HfNiAl [P-62m] was studied in DFT (r2SCAN), where its incompressibility equals 158 GPa. Experiment gives AgZn (Pm-3m) a volume of 15.72 Å³/atom (diffraction). beta′-AgZn [Pm-3m] was studied in DFT (r2SCAN), where its volume equals 15.5 Å^3/atom.